DFT results

MgHfSi2O7 (Imma) by r²SCAN => ρ 6.20 g cm⁻³, energy above the convex hull of competing phases 127 meV atom⁻¹, cohesion energy 6.54 eV/atom
Lu2Ge2O7 (Pnma) by r²SCAN => mean atomic volume 13 A^3/atom; vs expt.: Lu2Ge2O7 (P41212): volume 12.57 Å³/atom (diffraction)
BiInS3 (P21/m) by HSE06 => computed bandgap 2.0 eV; vs expt.: BiInS3 (Pnma): band gap 1.3 eV (film, 500 nm, optical absorption)
Al17O21N3 (P1) by r²SCAN => ρ 3.70 g cm⁻³, energy above the convex hull of competing phases 52 meV atom⁻¹, cohesion energy 6.31 eV/atom
Pd5AuPb2 (P4/mmm), (112) surface, slab: large by r²SCAN => H adsorption energy (r2SCAN) -0.59 eV, S adsorption energy (r2SCAN) -0.93 eV, hydrogen adsorption energy minus sulfur adsorption energy with the r2SCAN meta-GGA functional 0.34 eV
Na12(CN2)5 (C2/m) by r2SCAN+rVV10 => formation energy from the elements -0.5 eV/atom
ZnAl2SiN4 (Pmn21) by r²SCAN => bulk modulus B_0 212 GPa
Y3AlO6 (110) (Cmc21) by r²SCAN => specific surface energy 1.1 J m⁻²